Calculations on cubic CuAl3 [Pm-3m, No. 221] with r2SCAN meta-GGA yield a polycrystalline shear wave velocity of 3.305 km/s and a Debye temperature from elastic constants of 449.5 K. With GFN1-xTB (tight binding), we obtain for orthorhombic Zr2SeS [Imm2, No. 44] a polycrystalline shear wave velocity of 2.355 km/s and a Debye temperature from elastic constants of 282.9 K. With PET-OMat-S (machine-learned potential), we obtain for cubic C [Fd-3m, No. 227] a polycrystalline shear wave velocity of 11.88 km/s and a Debye temperature from elastic constants of 2160 K. When it is measured, the transverse speed of sound is 12.3 km/s (diamond, derived from measured elastic constants) and the Debye temperature is 2250 K (compiled low-temperature limit). With r2SCAN meta-GGA, we obtain for orthorhombic Al3P2As [Imm2, No. 44] a polycrystalline shear wave velocity of 4.176 km/s and a Debye temperature from elastic constants of 498.5 K. Calculations on hexagonal SnGe [P63mc, No. 186] with DFT (PBEsol) yield a polycrystalline shear wave velocity of 2.309 km/s and a Debye temperature from elastic constants of 249.5 K. Calculations on InGa2AlO6 [Cm] with DFT (PBEsol) yield a polycrystalline shear wave velocity of 3.397 km/s and a Debye temperature from elastic constants of 507.9 K. Calculations on InBPAs [Pmm2] with DFT (PBEsol) yield a polycrystalline shear wave velocity of 2.866 km/s and a Debye temperature from elastic constants of 358.8 K. Calculations on monoclinic ScGa2Y3N6 [C2/m, No. 12] with DFT (PBEsol) yield a polycrystalline shear wave velocity of 3.363 km/s and a Debye temperature from elastic constants of 487.9 K. Calculations on tetragonal Al2AsSb [P-4m2, No. 115] with DFT-LDA yield a polycrystalline shear wave velocity of 2.904 km/s and a Debye temperature from elastic constants of 326.9 K. Calculations on orthorhombic Ag2InGaTe4 [Aem2, No. 39] with PET-OMat-S (machine-learned potential) yield a polycrystalline shear wave velocity of 1.502 km/s and a Debye temperature from elastic constants of 155.6 K. Calculations on CrB-type ThIr with DFT (PBEsol) yield a polycrystalline shear wave velocity of 1.251 km/s and a Debye temperature from elastic constants of 149.3 K. When it is measured, the Debye temperature is 176.6 K (orthorhombic, calorimetric, relaxation calorimetry). Calculations on rhombohedral GeSi4C5 [R3m, No. 160] with GFN1-xTB (tight binding) yield a polycrystalline shear wave velocity of 6.053 km/s and a Debye temperature from elastic constants of 884.8 K. Calculations on monoclinic Tl2AuCuO2 [C2/m, No. 12] with r2SCAN meta-GGA yield a polycrystalline shear wave velocity of 0.754 km/s and a Debye temperature from elastic constants of 90.72 K. Calculations on monoclinic LuTaO4 [C2, No. 5] with MACE-MPA-0 (machine-learned potential) yield a polycrystalline shear wave velocity of 2.564 km/s and a Debye temperature from elastic constants of 365.6 K. With MACE-MPA-0 (machine-learned potential), we obtain for Si-III a polycrystalline shear wave velocity of 4.441 km/s and a Debye temperature from elastic constants of 552.8 K. As measured, it has a Debye temperature of 517 K (polycrystal, calorimetric, low-temperature heat capacity). As measured, Si (Fd-3m) has a transverse speed of sound of 5.34 km/s. With PET-MAD-S 1.6 (machine-learned potential), we obtain for 2H-GaP a polycrystalline shear wave velocity of 3.493 km/s and a Debye temperature from elastic constants of 423.1 K. When GaP (F-43m) is measured, the transverse speed of sound is 3.75 km/s. When GaP (zincblende, F-43m) is measured, the Debye temperature is 450 K (0 K). With DFT (PBE), we obtain for orthorhombic Ga3P2Sb [Imm2, No. 44] a polycrystalline shear wave velocity of 3.011 km/s and a Debye temperature from elastic constants of 346.3 K. Calculations on wurtzite BP [P63mc, No. 186] with DFT-LDA yield a polycrystalline shear wave velocity of 7.434 km/s and a Debye temperature from elastic constants of 1081 K. Experimentally, BP (F-43m) has a Debye temperature of 985 K. With DFT (PBE), we obtain for rhombohedral Al4P3As [R3m, No. 160] a polycrystalline shear wave velocity of 4.122 km/s and a Debye temperature from elastic constants of 490.5 K. Calculations on orthorhombic KCNTe [Pbcm, No. 57] with vdW-DF yield a polycrystalline shear wave velocity of 1.398 km/s and a Debye temperature from elastic constants of 153.4 K. Calculations on monoclinic HfZrTiN3 [C2/c, No. 15] with MACE-MPA-0 (machine-learned potential) yield a polycrystalline shear wave velocity of 3.836 km/s and a Debye temperature from elastic constants of 567.9 K. With PBE+D3(BJ), we obtain for rhombohedral Cd2SeTe [R3m, No. 160] a polycrystalline shear wave velocity of 1.423 km/s and a Debye temperature from elastic constants of 152.1 K. Calculations on tetragonal Ga3AlAs4 [P-4m2, No. 115] with r2SCAN meta-GGA yield a polycrystalline shear wave velocity of 3.103 km/s and a Debye temperature from elastic constants of 361.2 K. Calculations on tetragonal WO3 [P4/nmm, No. 129] with DFT (PBE) yield a polycrystalline shear wave velocity of 3.743 km/s and a Debye temperature from elastic constants of 510.9 K. When WO3 (phase not stated) is measured, the Debye temperature is 380 K (1 to 55 K, calorimetric, heat capacity).